1. ZrGeO4 (Cmmm), -1.5% biaxial strain in the (010) plane: PBEsol atomic volume 10.8 Å^3/atom [measured: unstrained ZrGeO4 (I41/a): volume = 10.41 Å³/atom (diffraction)]
2. Si4CGe3 (Amm2): PBEsol atomic volume 18.3 Å^3/atom
3. Ga3In2P3As2 (R3m), under biaxial strain of +0.5% in the (11-20) plane: MACE-MPA-0+D3(BJ) (machine-learned potential) atomic volume 23.7 Å^3/atom
4. Co2RuV (P4/mmm): r²SCAN atomic volume 11.5 Å^3/atom
5. Co3V2 (I4/mmm): PET-OMat-S (machine-learned potential) atomic volume 11.5 Å^3/atom
6. InCuAg (I4mm), under biaxial strain of -1.5% in the (100) plane: PET-MAD-S 1.6 (machine-learned potential) atomic volume 16.8 Å^3/atom
7. Zn2CdS2Se (R3m): PBEsol atomic volume 21.9 Å^3/atom
8. VLaNaO4 (P4/nmm), uniaxially strained by -1.5% along [001]: PBEsol (remark: not the ground state) atomic volume 12.5 Å^3/atom
9. WCo2Si2 (Fmmm): PBEsol atomic volume 12.1 Å^3/atom
10. GaBiSSe3 (P1): r²SCAN atomic volume 31.4 Å^3/atom
11. WLu5YO12 (P1): r²SCAN atomic volume 12.9 Å^3/atom
12. TaScY (I4mm): SevenNet-l3i5 (machine-learned potential) atomic volume 23.5 Å^3/atom
13. PSF3 (thiophosphoryl fluoride) (Pmn21), at a pressure of 1.5 GPa: optPBE-vdW atomic volume 16.8 Å^3/atom
14. MgB2C2 (Pnnm), at 5 GPa: WC atomic volume 8.8 Å^3/atom
15. Fr2MoCuI6 (Fm-3m): PBEsol+U (remark: not the ground state) atomic volume 36.0 Å^3/atom
16. InSn7 (I-42m): PBEsol atomic volume 26.8 Å^3/atom
17. Ba3BPO3 (P63/mmc): PET-MAD-S 1.6 (machine-learned potential) atomic volume 22.4 Å^3/atom [measured: volume = 22.13 Å³/atom (diffraction)]
18. BaSrZnCd3Al2Si2 (P1): r2SCAN+D3(BJ) atomic volume 22.6 Å^3/atom
19. Ca2IrAgC (P4/mmm): vdW-DF-cx atomic volume 19.5 Å^3/atom
20. CsSbCl6 (cesium hexachloroantimonate) (R-3): PBEsol atomic volume 30.2 Å^3/atom
21. TiNiCu2 (P4/nmm): optPBE-vdW atomic volume 13.0 Å^3/atom
22. IrB2 (iridium diboride) (Pmmn): PBEsol atomic volume 9.4 Å^3/atom
23. CuAl (Pm-3m), +0.8% biaxial strain in the (001) plane: HSE06 atomic volume 13.3 Å^3/atom [measured: unstrained CuAl (C2/m): volume = 14.03 Å³/atom (diffraction)]
24. ZnPdRhAl (F-43m): HSE06 atomic volume 13.6 Å^3/atom